Computed values

formula; space group; functional; average volume per atom [Å3/atom]; observed
Al24Pd9Sc4; P-1; DFT-r2SCAN; 16.4; -
C6H6KLiO7; P-1; r2SCAN+rVV10; 9.4; volume = 9.89 Å³/atom (300 K, diffraction)
ErGdCl6; C2; r2SCAN+rVV10; 29.9; -
Mg11Y; I4_1/amd; DFT-r2SCAN; 23.8; -
struvite-type NH4NiPO4·6H2O; -; r2SCAN+U+rVV10; 7.9; -
Cs2SnS14; P21/c; r2SCAN+rVV10; 27.6; -
Li2FrAs; Pmmn; r2SCAN+rVV10; 27.1; -
Bi3In2Ba2; C2/m; r2SCAN+rVV10; 37.4; -
SrPb2NpO8; Cmmm; DFT-r2SCAN; 15.3; -
Mn5Si2O10; P2_1/c; r2SCAN+U; 11.3; -
Fe2OF3; Pmn21; r2SCAN+U; 11.6; -
TaBaRbSe4; P2_1/m; r2SCAN+rVV10; 33.7; -
Ga3ZrLa; Cmcm; DFT-r2SCAN; 21.9; -
PaCa2K3Te6; C2/m; r2SCAN+rVV10; 35.8; -
Cu4Pd3Sc2; C2/m; DFT-r2SCAN; 14.5; -
RbKTiO3; P21/m; DFT-r2SCAN; 16.6; -
SnHgRa2; Fm-3m; DFT-r2SCAN; 40.8; -
Rh2RuCr; I4/mmm; DFT-r2SCAN; 13.6; -
Sr2NiSn2; C2/m; DFT-r2SCAN; 28.0; -
Ca2Pt2Ga; Immm; DFT-r2SCAN; 21.1; -
NH4AgBr3; P-4m2; DFT-r2SCAN; 17.1; -
In3Rh2Ti3; P-62m; DFT-r2SCAN; 17.6; -
AlInTl2F6; R-3; DFT-r2SCAN; 16.9; -
SrBa4B3N6; Im-3m; DFT-r2SCAN; 18.3; -